{"compound": "WTiO4", "space_group": "Cmmm", "system": "+2% biaxial strain in the (010) plane", "method": "PBE", "longest distance from O to its first shell of neighbours [Å]": 2.033, "strain normal to the (010) plane [%]": -0.867}
{"compound": "hexagonal close-packed Al", "experimental value": "Al (Fm-3m): Young's modulus 70 GPa (thin rod); Al (fcc, Fm-3m): shear modulus 25 GPa (298 K)", "method": "r²SCAN", "density of states within about 0.2 eV of the Fermi level [states/eV per atom]": 0.381, "mean Fermi velocity [10⁵ m/s]": 15.28, "shear modulus (Hill average) [GPa]": 30.48, "Young's modulus (Hill average) [GPa]": 82.07, "elastic constant C11 [GPa]": 143.3, "elastic constant C12 [GPa]": 66.93}
{"compound": "cubic Bi1 Li5 O1", "space_group": "F-43m", "system": "under 2 GPa", "method": "PBEsol", "volume [Å³ per atom]": 15.8}
{"compound": "trigonal Nb2 Se5 Te3 W2", "space_group": "P3m1", "method": "LDA (VWN)", "calculated band gap [eV]": 0.00}
{"compound": "Ni3Sn4", "space_group": "C2/m", "system": "-2% biaxial strain in the (100) plane", "experimental value": "unstrained Ni3Sn4 (C2/m): volume 17.86 Å³/atom (diffraction)", "method": "LDA", "volume [Å³ per atom]": 16.8}
{"compound": "monoclinic Ge1 Mg1 O6 Sc2", "space_group": "P21/c", "system": "under 10 GPa", "method": "r²SCAN", "lowest optical phonon at the zone centre (negative if imaginary) [cm⁻¹]": 118.2, "mean electronic relative permittivity": 4.215, "long-wavelength refractive index (mean over directions)": 2.053}
{"compound": "MnHfSi", "space_group": "P63/mmc", "method": "PBEsol", "remark": "doubtful", "volume [Å³ per atom]": 14.5}
{"compound": "rhombohedral Al2 Ba1 O6 Sn1", "space_group": "R32", "system": "under 7.5 GPa", "method": "PBE0@PBE", "calculated band gap [eV]": 2.38}